Benchmark for RbAu(IO3)4 (C2)

Volume
- experiment: 16.34 Å³/atom (293 K, diffraction)
- calculated, MACE-MPA-0 (machine-learned potential): 18.39 Å³/atom
- calculated, DFT (PBE): 18.52 Å³/atom
- calculated, r2SCAN+rVV10: 15.83 Å³/atom
- calculated, DFT (r2SCAN): 16.72 Å³/atom
- calculated, DFT (PBEsol): 16.04 Å³/atom
- calculated, hybrid DFT (HSE06): 17.39 Å³/atom

Band gap
- experiment: 2.5 eV
- calculated, DFT (PBEsol): 2.29 eV
- calculated, DFT (r2SCAN): 2.64 eV
- calculated, LAK: 2.81 eV
- calculated, DFT-LDA: 2.10 eV
- calculated, DD-r2SCANH with spin-orbit coupling: 4.37 eV
- calculated, PBEsol+D3(BJ): 2.30 eV
- calculated, M06-HF: 10.08 eV
- calculated, r2SCAN+rVV10: 2.64 eV
- calculated, SOGGA: 2.30 eV
- calculated, DFT (PBE): 2.22 eV
- calculated, hybrid DFT (HSE06): 3.73 eV